Within LDA, GaYO3 (R3c, No. 161) is found to have an atomic volume of 11 Å3/atom.
AlGaBAs3 (P3m1, No. 156) was studied in WC, where its G_Hill equals 48.88 GPa, its polycrystalline Young's modulus (Hill) equals 122.6 GPa, its elastic modulus C11 equals 144.7 GPa, its elastic modulus C12 equals 46.18 GPa and its elastic modulus C13 equals 43.91 GPa.
Ag2CuRbTeSe (Cm, No. 8) was studied in MACE-MPA-0 (machine-learned potential), where its bulk modulus equals 12 GPa.
PtIn (R-3m) was studied in MS-B86bl, where its density of states N(E) averaged over approximately EF ± 0.4 eV equals 0.359 states/eV per atom.
SnTiBa2S6 (Fm-3m, No. 225) was studied in GGA-PBEsol, where its bulk modulus equals 71 GPa.
Within HISS, AgZn3 (Cmmm, No. 65) is found to have a computed bandgap of 0.0 eV. Experimentally, Ag0.25Zn0.75 (alloy, P63/mmc) has a band gap of 0 eV (a metal, no gap).
In2PSb (Cm, No. 8) was studied in GGA-PBEsol, where its computed bandgap equals 0.0 eV.
Within HSE, RuTiTe (F-43m, No. 216) (keeping the ZrRuTe lattice) is found to have a computed bandgap of 1.3 eV.
Within SevenNet-0 (machine-learned potential), TiHfMg2O6 (R3, No. 146) (uniaxial strain ε = -0.75% along [0001]) is found to have an energy relative to the unstrained structure of 0.390 meV atom⁻¹ and a tension-positive uniaxial stress of -1.496 GPa.
Al2AsSb (P3m1) (-0.5% biaxial strain in the (0001) plane) was studied in MACE-MPA-0 (machine-learned potential), where its atomic volume equals 26 Å3/atom.
Within HSE, LaCr2Si2C (P4/mmm) (-0.5% uniaxial strain along [001]) is found to have a computed bandgap of 0.0 eV.
Within r²SCAN, Cu2Ge3O8 (C2/m, No. 12) (remark: not the ground state) is found to have an electron effective mass of 3.83 m₀.
CaZrGeO5 (C2/c) was studied in r²SCAN (remark: doubtful), where its hole effective mass mh* harmonically averaged over directions equals 0.974 m₀.
Zn3SeC3 (P-6m2) was studied in GGA-PBEsol, where its density of states N(E) averaged over approximately EF ± 0.2 eV equals 0.317 states/eV per atom.
HfSiO4 (I41/amd) (-1% biaxial strain in the (100) plane) was studied in PET-MAD-S 1.6 (machine-learned potential), where its atomic volume equals 11 Å3/atom. Measurements on unstrained HfSiO4 (I41/amd) find a volume of 10.73 Å³/atom (diffraction).
Within SevenNet-l3i5 (machine-learned potential), SrCa2LaNi (P4/mmm) is found to have an atomic volume of 36 Å3/atom.
Within HSE, InSc2Mg (P4/mmm, No. 123) is found to have a computed bandgap of 0.0 eV.
Within GGA-PBEsol, fluorite-type Al2Pt (shear strain of +3.38% between the [001] and [110] directions) is found to have a density of states N(E) averaged over approximately EF ± 0.2 eV of 0.394 states/eV per atom, a Fermi velocity averaged over the Fermi surface of 9.824 10⁵ m/s, an energy relative to the unstrained structure of 2.935 meV atom⁻¹ and a shear stress σs of 1.537 GPa.
wurtzite GaP (P63mc) (+1% biaxial strain in the (11-20) plane) was studied in sX-LDA, where its computed smallest direct gap equals 1.766 eV. Experimentally, GaP (P63mc) has a band gap of 2.19 eV (nanostructure, film, 10 K, photoluminescence excitation).
Within HSE, Al4AsSbBi2 (P2/m, No. 10) (P = 0.5 GPa) is found to have a computed bandgap of 0.0 eV.
Within HSE06+BSE, GaAlLa2O6 (R-3, No. 148) is found to have a refractive index at 589 nm including excitonic effects of 2.083.
MgGa2Se2Te2 (C2) (-1% biaxial strain in the (100) plane) was studied in MACE-MPA-0 (machine-learned potential), where its energy relative to the unstrained structure equals 0.905 meV atom⁻¹ and its mean in-plane stress σ∥ (positive = tensile) equals -0.487 GPa.
Zn2Cd2Mg2Se5S (C2, No. 5) was studied in r²SCAN, where its hole effective mass mh* harmonically averaged over directions equals 0.417 m₀, its frequency of the highest optical mode at Γ in the computed cell equals 330.8 cm^-1 and its ΔH_mix relative to MgCdZnS3 (Imm2) and MgCdZnSe3 (Imm2) equals 0.045 meV atom⁻¹.
Cu4Ni (I4/m, No. 87) was studied in r²SCAN, where its density of states N(E) averaged over approximately EF ± 0.2 eV equals 0.407 states/eV per atom.
CuRu2Ti3 (P4/mmm, No. 123) was studied in HSE (remark: doubtful: it includes the strain energy of another functional's geometry), where its formation energy per atom equals -0.6 eV per atom.
Within GGA-PBEsol, Cd5S4Se (Imm2) is found to have a computed bandgap of 0.8 eV.
GaMn3Hf2 (R-3m, No. 166) was studied in HSE, where its atomic volume equals 14 Å3/atom.
WPt3 (P63/mmc) was studied in PET-OMat-S (machine-learned potential) (remark: without LO-TO splitting), where its maximum zone-center phonon frequency (no LO-TO splitting) equals 180 cm^-1.
Ti2ZrSi6 (C222, No. 21) was studied in PET-MAD-S 1.6 (machine-learned potential) (remark: without LO-TO splitting), where its maximum zone-center phonon frequency (no LO-TO splitting) equals 367 cm^-1.
Within optB88-vdW, Sn8AuAg (C222, No. 21) is found to have a density of states N(E) averaged over approximately EF ± 0.4 eV of 0.464 states/eV per atom.
TiPTe (Immm) was studied in GGA-PBEsol, where its minimum optical phonon frequency ω_min at the Γ point (imaginary modes negative) equals 123.1 cm^-1.
Within HSE, ScZrW4 (F-43m) is found to have a minimum optical phonon frequency ω_min at the Γ point (imaginary modes negative) of 140.6 cm^-1.